Task: estimate the vdW-DF2 result for B1 rubidium iodide (remark: without LO-TO splitting).
Answer: highest Γ-point phonon frequency 77 cm⁻¹
Experimentally, RbI (Fm-3m) has a highest zone-centre phonon of 76 cm⁻¹ (film, far-infrared transmission).

Q: What does HSEsol give for Magnéli phase V<sub>5</sub>O<sub>9</sub> (P-1, #2)?
A: The lattice parameter a is 5.452 Å, the b lattice parameter is 6.872 Å, the c lattice constant is 8.336 Å, the interaxial angle alpha is 70.77 deg, the crystallographic angle β is 74.75 deg and the angle between the a and b axes is 72.05 deg.
Measurements on V5O9 (P-1) find a = 5.467, b = 7.007 Å (X-ray diffraction, on the paper's own axes).

Q: What does optB86b-vdW give for lutetium manganite (LuMnO<sub>3</sub>) (P6<sub>3</sub>cm, #185)?
A: The isotropic shear modulus is 74.2 GPa, the isotropic Young's modulus is 194 GPa, the ν<sub>iso</sub> is 0.308, the single-crystal elastic constant C11 is 226 GPa, the single-crystal elastic constant C12 is 118 GPa and the single-crystal elastic constant C13 is 128 GPa.

Q: What does CAM-B3LYP give for Cu<sub>2</sub>PbO<sub>2</sub> (C2/c, #15) (on the r2SCAN structure)?
A: The calculated min. direct gap is 4.69 eV.
When it is measured, the band gap is 1.7 eV (powder, optical measurement).

Task: estimate the DD-RSH-CAM with spin-orbit coupling result for Bi<sub>2</sub>Sr<sub>2</sub>O<sub>5</sub> (Pnma, #62) (on the r2SCAN structure).
Answer: calculated bandgap energy 4.02 eV

Task: estimate the HSEsol result for V<sub>2</sub>NaO<sub>4</sub> (C2/c, #15).
Answer: calculated bandgap energy 1.46 eV

Task: estimate the PBE result for spinel ZnFe2O4 (Fd-3m).
Answer: bulk modulus 155 GPa
When it is measured, the bulk modulus is 178 GPa (franklinite, isothermal, third-order Birch-Murnaghan, K' = 4.6).

Q: What does r2SCAN+rVV10 give for rock-salt LaSe (Fm-3m)?
A: The lattice parameter a is 6.080 Å.
As measured, LaSe (Fm-3m) has a = 6.066 Å (NaCl type).

Task: estimate the r2SCANh result for iron(II) bromide (FeBr<sub>2</sub>) (P-3m1, #164).
Answer: calculated bandgap energy 2.46 eV

Task: estimate the PBE result for zinc-blende magnesium sulfide.
Answer: cell volume per atom 23.1 A^3/atom
In the lab, MgS (Fm-3m) shows a volume of 17.61 Å³/atom (diffraction).

Q: What does B3LYP give for γ-tin nitride?
A: The calculated bandgap energy is 1.69 eV.
Experimentally, Sn3N4 (Fd-3m) has a band gap of 1.6 eV (γ, spinel, direct, approximate).

Task: estimate the AM05 result for delafossite CuLaO<sub>2</sub> (R-3m, #166) (remark: without LO-TO splitting).
Answer: highest Γ-point phonon frequency 644 cm⁻¹
Measurements on CuLaO2 (R-3m) find a highest zone-centre phonon of 652 cm⁻¹ (3-layer polytype, powder, Raman).

Task: estimate the r2SCAN0 result for cubic perovskite rubidium manganese fluoride.
Answer: Mn spin moment 4.29 μ_B

Task: estimate the AM05 result for AlB2-type NbB2 (P6/mmm).
Answer: cell volume per atom 9.1 A^3/atom

Q: What does BLYP give for orthorhombic lanthanum gallate (Pnma, #62)?
A: The single-crystal elastic constant C33 is 259 GPa, the single-crystal elastic constant C44 is 81.4 GPa and the single-crystal elastic constant C66 is 92.7 GPa.

Q: What does PBE+D3 give for perovskite strontium germanate?
A: The single-crystal elastic constant C33 is 300 GPa, the single-crystal elastic constant C44 is 145 GPa and the single-crystal elastic constant C66 is 145 GPa.

Task: estimate the r2SCAN+D3 result for Y5Sn3 (P63/mcm).
Answer: cell volume per atom 28.2 A^3/atom
Experiment gives it a volume of 28.03 Å³/atom (diffraction).

Q: What does r2SCANh give for NdVO4 (I41/amd) (remark: the highest polar mode's)?
A: The Γ-point TO mode frequency is 822 cm⁻¹.

Q: What does r2SCAN give for sphalerite-type copper(I) fluoride?
A: The E<sub>coh</sub> is 3.32 eV/atom.

Q: What does r2SCAN give for SnMn<sub>3</sub> (P6<sub>3</sub>/mmc, #194) (remark: in its own antiferromagnetic order)?
A: The total magnetic moment per atom is 0.00 μB per atom.

Task: estimate the r2SCAN+D3 result for rock-salt lithium chloride (Fm-3m, #225).
Answer: Γ-point TO mode frequency 213 cm⁻¹
Experimentally, it has a zone-centre TO phonon of 191 cm⁻¹ (infrared reflectivity oscillator fit).

Task: estimate the PBE0 result for europium (Eu) (Im-3m, #229).
Answer: bulk modulus 13 GPa
Measurements on Eu (bcc, Im-3m) find a bulk modulus of 8.3 GPa (300 K).

Task: estimate the RPBE result for baryte (barium sulfate).
Answer: cell volume per atom 16.0 A^3/atom
In experiments on it, the volume is 14.45 Å³/atom (diffraction).

Q: What does HSE06 give for pyrochlore silver antimonate?
A: The cell volume per atom is 13.6 A^3/atom.
In experiments on AgSbO3 (Fd-3m), the volume is 13.44 Å³/atom (298 K, diffraction).

Task: estimate the HSE06+D3 result for scheelite calcium tungstate (remark: of the electrons alone, at long wavelengths).
Answer: optical refractive index 1.87 and n<sub>max</sub> − n<sub>min</sub> 0.0116
In the lab, it shows a refractive index of 1.92 (scheelite, at 589 nm, mean index) and a size of the birefringence of 0.017 (scheelite, single crystal, natural gem mineral).

Task: estimate the PBE0 result for RbTi<sub>2</sub>P<sub>3</sub>O<sub>12</sub> (R-3c, #167).
Answer: lattice parameter a 8.337 Å and c lattice constant 23.543 Å
In experiments on it, a = 8.35, c = 23.43 Å (rhombohedral).

Task: estimate the AM05 result for α-ThSi2-type LaSi2 (I41/amd).
Answer: lattice parameter a 4.266 Å and c lattice constant 13.798 Å
In experiments on it, a = 4.305, c = 13.84 Å.

Q: What does r2SCAN+D4 give for inverse spinel magnesium indium sulfide (Imma, #74)?
A: The isotropic shear modulus is 29.2 GPa, the isotropic Young's modulus is 77.7 GPa and the ν<sub>iso</sub> is 0.330.

Task: estimate the r2SCAN+D4 result for LiNO3 (R-3c).
Answer: cell volume per atom 9.3 A^3/atom

Task: estimate the r2SCAN0 result for double perovskite cesium sodium iron chloride.
Answer: lattice parameter a 10.348 Å
Measurements on it find a = 10.34 Å (300 K, diffraction).

Q: What does MS2 give for PdGa (P213)?
A: The cell volume per atom is 14.5 A^3/atom.
Experiment gives PdGa (P213) a volume of 14.68 Å³/atom (295 K, diffraction).

Task: estimate the revPBE+D3 result for szomolnokite (FeSO<sub>4</sub>·H<sub>2</sub>O) (C2/c, #15) (remark: D3 may have made this false).
Answer: single-crystal elastic constant C33 67.0 GPa, single-crystal elastic constant C44 24.2 GPa and single-crystal elastic constant C66 24.7 GPa